DFT results

Compound, Symmetry, System, experimental value, Functional, Calculated electronic band gap [eV]
AlScO3, "R3c, No. 161", at 7.5 GPa, -, PBE0, 7.54
CO2, "I-4m2, No. 119", -, -, r²SCAN+D3(BJ), 8.33
MnFe2Pd4Pt5, Pmm2, "+2% uniaxial strain along [010], other dimensions held", -, r²SCAN, 0.00
Mo3NbC2N2, "P3m1, No. 156", +1.6% uniaxial strain along [11-20], -, GGA-PBEsol, 0.00
InPS3, "Immm, No. 71", -, -, HSE06, 2.33
ordered InSe0.75S0.25, -, sheet, -, WC, 1.49
NbInS4, "P-6m2, No. 187", "+3% uniaxial strain along [11-20], other dimensions held", -, optB88-vdW, 0.00
BiAuK2I6, "Fm-3m, No. 225", -, -, HSE06, 0.21
h-ScN, -, -, ScN (Fm-3m): band gap 0.9 eV, GW (G0W0@LDA), 1.61
Pb2ZnO3, "P4/nmm, No. 129", on the lattice of ZnSn2O3, -, vdW-DF2, 0.75
WSTe, Pm, "+2% biaxial strain in the (001) plane, other dimensions held", -, PBE0@PBE, 1.32
ordered Si0.5Ge0.5C7, "Imm2, No. 44", -, -, GFN1-xTB (tight binding), 3.15
wurtzite LiBr, "P6_3mc, No. 186", -4.5% uniaxial strain along [1-100], unstrained LiBr (Fm-3m): band gap 7.6 eV, B3PW91, 6.58
Zn3Cs2N2Te, "P6/mmm, No. 191", -, -, LDA, 0.67
Sc2SeTe2, -, "sheet, +3% uniaxial strain in its plane, at right angles to a shortest lattice vector, other dimensions held", -, r²SCAN, 1.09
HfZr2VN4, Pmm2, on the lattice of HfZr2TiN4, -, rSCAN, 0.00
ordered Al0.5In0.5N, "P3m1, No. 156", -, "Al0.5In0.5N (alloy, wurtzite, P63mc): optical gap 2.56 eV (film, sputtered on sapphire, degenerate n-type 10^20-10^21 cm-3, Burstein-Moss shifted)", AM05, 0.92
Cd2FeClBr5, P3m1, -1.5% biaxial strain in the (0001) plane, -, rVV10, 0.00
RhPtCu6, P-6m2, -1% biaxial strain in the (10-10) plane, -, GGA-PBEsol, 0.00
NaLiY2S4, P1, P1 order, -, LDA, 1.34
gallite (GaCuS2), -, -, "band gap 2.4 eV (chalcopyrite, 300 K)", r²SCAN0, 2.80
Hf3VN4, "R-3m, No. 166", at 1.5 GPa, -, vdW-DF-cx, 0.00
Cd3Zn3Se2Te4, P3m1, "+3% uniaxial strain along [1-100], other dimensions held", -, HSE06@PBE, 0.76
Ruddlesden-Popper Zr2Ba3S7, "I4/mmm, No. 139", -0.8% biaxial strain in the (001) plane, "unstrained Zr2Ba3S7 (P42/mnm): band gap 1.28 eV (single crystal, 295 K, photoluminescence peak)", GGA-PBE, 0.52